When trigonal MgNi2Ge2O8 [P-3c1] is calculated with PBE+U, the cell length a is 5.199 angstrom and the c is 14.52 angstrom.

We ran DFT (PBEsol) on rhombohedral InGaAsSb [R3m] ([11-20] axis strained uniaxially by +1.5%) and found that its cell length a is 4.313 angstrom, its c is 21.06 angstrom, its mass density is 5.541 g cm⁻³, its mean NN distance is 2.548 angstrom, its d_min(Sb–first shell) is 2.644 angstrom and its maximum first-shell bond length around antimony is 2.823 angstrom.

When tetragonal YSc2AlN4 [I-4m2] (-1.5% biaxial strain parallel to (001)) is calculated with DFT (PBEsol), the cell length a is 4.476 angstrom, the c is 8.980 angstrom, the mass density is 4.834 g cm⁻³, the mean NN distance is 2.182 angstrom, the d_min(Sc–first shell) is 2.175 angstrom and the maximum first-shell bond length around scandium is 2.339 angstrom.

We ran DFT (PBE) on Hf3Ge3N8 [R3] and found that its cell length a is 10.13 angstrom, its c is 6.477 angstrom, its mass density is 7.486 g cm⁻³ and its mean NN distance is 1.911 angstrom.

We ran rev-vdW-DF2 on monoclinic ordered GeS0.25Se0.75 [Pm] (-1% biaxial strain parallel to (001)) and found that its cell length a is 4.329 angstrom, its b is 3.803 angstrom, its c is 10.97 angstrom, its mass density is 5.144 g cm⁻³, its mean NN distance is 2.538 angstrom and its d_min(Ge–first shell) is 2.436 angstrom.

When orthorhombic Sr2Mn2O5 [Pbam] (+0.75% biaxial strain parallel to (010)) is calculated with r2SCAN meta-GGA (remark: not the ground state), the cell length a is 5.570 angstrom, the b is 10.79 angstrom, the c is 3.835 angstrom, the mass density is 5.263 g cm⁻³, the mean NN distance is 2.064 angstrom and the d_min(O–first shell) is 1.889 angstrom. Experimentally, Sr2Mn2O5 (Pbam) has a = 5.523, b = 10.761, c = 3.811 Å (diffraction, on the paper's own axes).

When monoclinic ordered Zr0.4Ti0.6N [C2/m] is calculated with DFT (PBE), the cell length a is 10.34 angstrom, the b is 3.115 angstrom, the c is 7.630 angstrom, the mass density is 6.145 g cm⁻³, the mean NN distance is 2.132 angstrom and the interaxial angle β in the conventional cell is 119.4 degrees.

We ran DFT (PBEsol) on monoclinic NiAgCu2 [P2] (+4.5% biaxial strain parallel to (001)) and found that its cell length a is 4.653 angstrom, its b is 5.518 angstrom, its c is 4.357 angstrom, its mass density is 9.279 g cm⁻³, its mean NN distance is 2.567 angstrom and its d_min(Cu–first shell) is 2.546 angstrom.

We ran DFT (PBEsol) on monoclinic ordered Hf0.25Ti0.75O2 [Cm] (+1.2% biaxial strain parallel to (001)) and found that its cell length a is 12.64 angstrom, its b is 3.881 angstrom, its c is 8.735 angstrom, its mass density is 4.934 g cm⁻³, its mean NN distance is 1.863 angstrom and its d_min(O–first shell) is 1.745 angstrom.

When Hg4SnGeSe8 [C2] is calculated with DFT (PBE), the cell length a is 8.301 angstrom, the b is 11.85 angstrom, the c is 8.304 angstrom, the mass density is 6.610 g cm⁻³, the mean NN distance is 2.562 angstrom and the interaxial angle β in the conventional cell is 90.06 degrees.

When orthorhombic Ag2CuSn [Pmm2] (+1.6% biaxial strain parallel to (001)) is calculated with DFT (PBEsol), the cell length a is 4.668 angstrom, the b is 5.994 angstrom, the c is 4.868 angstrom, the mass density is 9.703 g cm⁻³, the mean NN distance is 2.807 angstrom and the d_min(Sn–first shell) is 2.788 angstrom.

When InGa2P3 [Cmc21] (+1% uniaxial strain along [100]) is calculated with DFT (PBE), the cell length a is 4.017 angstrom, the b is 20.70 angstrom, the c is 6.556 angstrom, the mass density is 4.231 g cm⁻³, the mean NN distance is 2.414 angstrom and the d_min(Ga–first shell) is 2.377 angstrom.

We ran DFT (PBEsol) on monoclinic CoNi7Si3Ge [Pm] and found that its cell length a is 4.945 angstrom, its b is 3.703 angstrom, its c is 7.070 angstrom, its mass density is 8.039 g cm⁻³, its mean NN distance is 2.306 angstrom and its interaxial angle β in the conventional cell is 90.44 degrees.

We ran DFT (PBEsol) on K2NiF4-type Sr2ZrO4 (external pressure of 12 GPa) and found that its cell length a is 3.999 angstrom, its c is 12.32 angstrom, its mass density is 5.571 g cm⁻³, its mean NN distance is 2.103 angstrom, its d_min(O–first shell) is 1.999 angstrom and its maximum first-shell bond length around oxygen is 2.290 angstrom.

We ran PBE+D3(BJ) on trigonal MoReS3Se [P3m1] and found that its cell length a is 3.172 angstrom, its c is 24.31 angstrom, its mass density is 7.172 g cm⁻³ and its mean NN distance is 2.418 angstrom.

When monoclinic Al3BN4 [Pm] (external pressure of 2 GPa) is calculated with DFT (PBE), the cell length a is 4.793 angstrom, the b is 2.997 angstrom, the c is 5.209 angstrom, the mass density is 3.280 g cm⁻³, the mean NN distance is 1.736 angstrom and the d_min(Al–first shell) is 1.838 angstrom.

When tetragonal cuprous iodide ([110] axis strained uniaxially by -1%) is calculated with PBE+D3(BJ), the cell length a is 4.033 angstrom, the c is 6.256 angstrom, the mass density is 6.217 g cm⁻³, the mean NN distance is 2.660 angstrom, the d_min(I–first shell) is 2.660 angstrom and the maximum first-shell bond length around iodine is 2.660 angstrom. Measurements on unstrained CuI (marshite, F-43m) find a density of 5.62 g/cm³ (298 K).

When rhombohedral RuCo2Ni2Si10 [R-3m] (+1% biaxial strain parallel to (0001)) is calculated with DFT (PBE), the cell length a is 3.840 angstrom, the c is 47.95 angstrom, the mass density is 5.020 g cm⁻³, the mean NN distance is 2.321 angstrom, the d_min(Ni–first shell) is 2.334 angstrom and the maximum first-shell bond length around nickel is 2.413 angstrom.

We ran r2SCAN meta-GGA on tetragonal Ba2ScNbO6 [P4/mmm] and found that its cell length a is 4.116 angstrom, its c is 8.305 angstrom, its mass density is 6.002 g cm⁻³, its mean NN distance is 2.173 angstrom, its d_min(Sc–first shell) is 2.058 angstrom and its maximum first-shell bond length around scandium is 2.214 angstrom.

We ran r2SCAN meta-GGA on trigonal NbWMo [P3m1] (external pressure of 4 GPa) and found that its cell length a is 4.503 angstrom, its c is 2.763 angstrom, its mass density is 12.75 g cm⁻³, its mean NN distance is 2.750 angstrom, its d_min(Mo–first shell) is 2.749 angstrom and its maximum first-shell bond length around molybdenum is 2.763 angstrom.

When trigonal InAl2As3 [P3m1] is calculated with DFT (PBEsol), the cell length a is 4.111 angstrom, the c is 10.08 angstrom, the mass density is 4.428 g cm⁻³, the mean NN distance is 2.482 angstrom, the d_min(In–first shell) is 2.576 angstrom and the maximum first-shell bond length around indium is 2.631 angstrom.

When rhombohedral Ru2IrNiSi8 [R3m] (external pressure of 10 GPa) is calculated with DFT (PBE), the cell length a is 3.781 angstrom, the c is 40.81 angstrom, the mass density is 6.681 g cm⁻³, the mean NN distance is 2.369 angstrom, the d_min(Ir–first shell) is 2.384 angstrom and the maximum first-shell bond length around iridium is 2.500 angstrom.

When hexagonal Bi2GaInS6 [P-6m2] ([0001] axis strained uniaxially by +3%) is calculated with DFT (PBEsol), the cell length a is 4.205 angstrom, the c is 16.02 angstrom, the mass density is 5.381 g cm⁻³, the mean NN distance is 2.558 angstrom, the d_min(In–first shell) is 2.428 angstrom and the maximum first-shell bond length around indium is 2.666 angstrom.

When a sheet of SnS2 is calculated with DFT (PBE), the cell length a is 3.699 angstrom, the mean NN distance is 2.597 angstrom and the vertical distance between the top and bottom atoms is 2.958 angstrom.